First-principles data

antifluorite dilithium selenide / r2SCAN+SOC / conduction-band effective mass: 0.37 m0
orthorhombic InGaAlSb₃ in Imm2 / PBEsol / polycrystalline transverse sound velocity: 2.248 km s⁻¹ / Debye characteristic temperature from elastic data: 237.8 K
zinc-blende boron monophosphide / HSE06@PBE / calculated VBM–CBM gap: 2.0 eV [lab value: band gap 2.0 eV (300 K)]
tetragonal C₃Si₅ in P-4m2 / PBEsol / bulk elastic modulus: 165 GPa
trigonal calcium magnesium nitride in P-3m1 / PBEsol / unit-cell parameter a: 3.526 Å / lattice constant c: 6.040 Å / density ρ: 2.980 g/cm3 / average nearest-neighbor distance ⟨dNN⟩: 2.208 Å / d_min(Ca–first shell): 2.587 Å / largest Ca–ligand distance in the first coordination shell: 2.587 Å [lab value: a = 3.54, c = 6.091 Å]
orthorhombic CaGe in Cmcm / PBE / density of states within about 0.2 eV of the Fermi energy: 0.429 states/eV per atom / mean Fermi velocity ⟨vF⟩: 4.311 10⁵ m/s
B2 MgAg in Pm-3m / PBEsol / elastic stiffness coefficient c44: 56.04 GPa / Poisson's ratio (Voigt–Reuss–Hill average): 0.310 / speed of sound (longitudinal, polycrystalline): 4.315 km s⁻¹ / polycrystalline transverse sound velocity: 2.265 km s⁻¹ / Debye characteristic temperature from elastic data: 289.5 K [lab value: C44 48 GPa (B2, single crystal, 298 K)]
FeSi-type ruthenium monosilicide in P2₁3 / PBEsol / polycrystalline shear modulus in the Voigt-Reuss-Hill approximation: 110.4 GPa / modulus of elasticity (Hill average): 285.6 GPa / elastic stiffness coefficient c11: 329.9 GPa / elastic stiffness coefficient c12: 181.1 GPa / elastic stiffness coefficient c44: 143.8 GPa
tetragonal Cd₂SSe in P-4m2 / RPBE / calculated VBM–CBM gap: 1.0 eV
rhombohedral KYS₂ in R-3m / MACE-MPA-0 (machine-learned potential) / volume per atom: 26 A^3/atom [lab value: volume 25.54 Å³/atom (293 K, diffraction)]
AgReO4 in I41/a / CHGNet 0.3.0 (machine-learned potential) (remark: doubtful: it relaxed to a cell whose proportions differ from the given one's by over 8%) / volume per atom: 16 A^3/atom [lab value: volume 14.18 Å³/atom (297 K, diffraction)]
berndtite (tin(IV) sulfide) in P-3m1, at p = 0.5 GPa / PBE+D3(BJ) / bulk elastic modulus: 41 GPa [lab value: SnS2 (P-3m1) at ambient pressure: bulk modulus 27.9 GPa]
inverse perovskite Ti₃InC / PBEsol / bulk resistivity at room temperature: 40 μΩ cm
trigonal SiGe in P-3m1, +1.2% uniaxial strain parallel to [0001] / PBEsol (remark: doubtful: the gap is so narrow that the bands may be crossed or inverted) / calculated VBM–CBM gap: 0.1 eV [lab value: Si0.5Ge0.5 (alloy, amorphous): optical gap 1.43 eV (film, hydrogenated a-Si,Ge:H, about 50 at.% Ge, magnetron sputtered, Tauc plot)]
xenotime-type lutetium orthophosphate / PET-OMAD-S (machine-learned potential) (remark: without LO-TO splitting) / top zone-centre optical mode: 1015 cm^-1 [lab value: highest zone-centre phonon 1069 cm⁻¹ (single crystal, polarized micro-Raman at room temperature)]
tetragonal InAl₃P₄ in P-4m2, cell parameters taken from InGa₃P₄ / HSE06 / calculated smallest direct gap: 2.269 eV
zinc-blende indium(III) phosphide in F-43m, (001) in-plane biaxial strain of -0.75% / GW (G0W0@LDA) / calculated VBM–CBM gap: 1.3 eV [lab value: unstrained InP (zincblende, F-43m): band gap 1.34 eV (300 K, direct)]
trigonal GeSi₃ in P3m1, (0001) in-plane biaxial strain of -0.8% / PBEsol / calculated VBM–CBM gap: 0.3 eV
cubic titanium mononitride in Fm-3m, cell parameters taken from TiC / PBE / density of states within about 0.2 eV of the Fermi energy: 0.468 states/eV per atom / mean Fermi velocity ⟨vF⟩: 6.498 10⁵ m/s / polarization-averaged intraband plasma energy: 7.259 eV / direction-averaged resistivity scaling figure of merit (ρ0λ): 6.297 10⁻¹⁶ Ω m² [lab value: unstrained TiN (Fm-3m): plasma energy 7 eV]
zinc-blende AlAs in F-43m, -1% biaxial strain in the (111) plane / B3LYP / calculated smallest direct gap: 3.501 eV [lab value: unstrained AlAs (zinc blende, F-43m): smallest direct gap 3.03 eV (300 K)]
PbFCl-type lanthanum fluoride sulfide, (001) in-plane biaxial strain of +3% / PBEsol / lowest optical phonon frequency at Γ (imaginary shown as negative): 87.91 cm^-1 / direction-averaged lattice contribution to the thermal conductivity at 300 K: 3.232 W m⁻¹ K⁻¹ / lattice contribution to the thermal conductivity normal to the c axis at 300 K: 3.198 W m⁻¹ K⁻¹ / phonon thermal conductivity along the c-axis at 300 K: 3.301 W m⁻¹ K⁻¹ / average κL at 300 K (isotopically pure): 3.235 W m⁻¹ K⁻¹
w-indium(III) nitride / r2SCAN+D3(BJ) / volume per atom: 15 A^3/atom [lab value: volume 15.39 Å³/atom (diffraction)]
rhombohedral B₂AsSb in R3m, (11-20) in-plane biaxial strain of +3% / PBEsol / lowest optical phonon frequency at Γ (imaginary shown as negative): 111.1 cm^-1 / direction-averaged lattice contribution to the thermal conductivity at 300 K: 227.6 W m⁻¹ K⁻¹ / lattice contribution to the thermal conductivity normal to the c axis at 300 K: 268.5 W m⁻¹ K⁻¹ / phonon thermal conductivity along the c-axis at 300 K: 145.8 W m⁻¹ K⁻¹ / average κL at 300 K (isotopically pure): 285.7 W m⁻¹ K⁻¹
orthorhombic In₂AlNP₂ in Imm2 / PBEsol (remark: without LO-TO splitting) / top zone-centre optical mode: 460 cm^-1